Calculated properties

Q: What does PBEsol give for hexagonal ZrPdSn (space group P6$_{3}$/mmc, #194)?
A: The volume is 18.8 Å³ per atom.
In the lab, ZrPdSn (F-43m) shows a volume of 21.05 Å³/atom (diffraction).

Task: estimate the revTPSS result for tetragonal ordered In$_{0.5}$Sc$_{0.5}$BN$_{2}$ (space group I$\bar{4}$2m, #121).
Answer: volume 9.8 Å³ per atom

Task: estimate the r2SCAN result for orthorhombic LaScO3 (space group Pnma) (+2.4% uniaxial strain along [010]).
Answer: volume 13.5 Å³ per atom
In the lab, unstrained LaScO3 (Pnma) shows a volume of 13.31 Å³/atom (diffraction).

Task: estimate the HISS result for tetragonal KAgC$_{2}$ (space group P4/mmm, #123) (ε$_{biax}$ = -2.25% in the (110) plane).
Answer: volume 23.4 Å³ per atom

Q: What does HISS give for tetragonal MgY$_{2}$ScP (space group P4/mmm, #123)?
A: The volume is 28.1 Å³ per atom.

Q: What does r2SCAN give for BeAg2SiTe4 (space group I-42m)?
A: The volume is 28.2 Å³ per atom.

Q: What does HSE06 give for tetragonal Zr$_{5}$Mo$_{2}$ (space group I4/mmm, #139)?
A: The volume is 20.6 Å³ per atom.

Q: What does PBEsol give for BiTeSe (space group C2/m)?
A: The volume is 29.7 Å³ per atom.

Task: estimate the BEEF-vdW result for WZrS2Se2 (space group P3m1).
Answer: volume 23.2 Å³ per atom

Task: estimate the r2SCAN+SOC result for orthorhombic ZnPt$_{2}$In (space group Pmm2, #25) (ε$_{biax}$ = -0.5% in the (010) plane).
Answer: volume 15.9 Å³ per atom

Q: What does r2SCAN+SOC give for rhombohedral MgLu$_{2}$GeO$_{6}$ (space group R3, #146)?
A: The volume is 11.1 Å³ per atom.

Task: estimate the r2SCAN result for orthorhombic W$_{3}$VCN (space group Imm2, #44) (ε$_{biax}$ = +1.5% in the (010) plane).
Answer: volume 12.0 Å³ per atom

Task: estimate the HSE06 result for rhombohedral Al$_{2}$W$_{5}$ (space group R$\bar{3}$m, #166).
Answer: volume 15.6 Å³ per atom

Task: estimate the r2SCAN+D3(BJ) result for monoclinic ordered SrSb$_{0.5}$As$_{2.5}$ (space group Cm, #8).
Answer: volume 26.6 Å³ per atom

Task: estimate the vdW-DF3-opt2 result for tetragonal Ta$_{2}$HfC$_{2}$Si (space group I4mm, #107).
Answer: volume 14.5 Å³ per atom

Q: What does vdW-DF-C09 give for monoclinic Y$_{2}$SiC$_{2}$N$_{6}$ (space group C2/m, #12)?
A: The volume is 12.9 Å³ per atom.

Task: estimate the r2SCAN+SOC result for tetragonal Ir$_{4}$PdAuZn$_{6}$ (space group I4/mmm, #139) (under uniaxial strain of +2% in the [001] direction).
Answer: volume 13.9 Å³ per atom

Task: estimate the PET-OMat-S+D3(BJ) (machine-learned potential) result for InSCl (space group P21/m) (remark: doubtful: it relaxed to a cell whose proportions differ from the given one's by over 8%).
Answer: volume 26.0 Å³ per atom

Q: What does LAK give for tetragonal CdPbAs$_{2}$ (space group P$\bar{4}$m2, #115)?
A: The volume is 32.0 Å³ per atom.

Task: estimate the HSE06 result for hexagonal Sr$_{2}$PdCuP$_{2}$ (space group P$\bar{6}$m2, #187).
Answer: volume 21.5 Å³ per atom

Q: What does r2SCAN give for hexagonal Mg$_{2}$PtAl (space group P6$_{3}$/mmc, #194)?
A: The volume is 17.7 Å³ per atom.

Q: What does r2SCAN give for IrAsSe (space group P213)?
A: The volume is 17.8 Å³ per atom.

Task: estimate the r2SCAN result for tetragonal Mn$_{4}$Pd$_{4}$Ge (space group I4/mmm, #139) (remark: not the ground state).
Answer: volume 15.0 Å³ per atom

Q: What does GFN1-xTB (tight binding) give for tetragonal ordered AlP$_{0.75}$As$_{0.25}$ (space group P$\bar{4}$m2, #115) (under uniaxial strain of -1.6% in the [100] direction)?
A: The volume is 21.3 Å³ per atom.